Simulation summary

## Ba6 Bi3 N2 (No. 139), uniaxially strained by +2% along [110]
HSE06 results
remark: doubtful: it relaxed to a cell whose proportions differ from the given one's by over 8%
theoretical band gap: 0.00 eV

## Au3 Bi1 Co2 In2 (No. 25)
PBEsol results
theoretical band gap: 0.00 eV

## MgAu2CoC (P4/mmm), on the lattice of MgRh2CoC
LDA+SOC results
theoretical band gap: 0.00 eV

## cubic niobium(IV) carbide, shear strain of +1.12% between the [110] and [001] directions
WC results
theoretical band gap: 0.00 eV
measured: unstrained NbC (Fm-3m): band gap = 0 eV (a metal, no gap)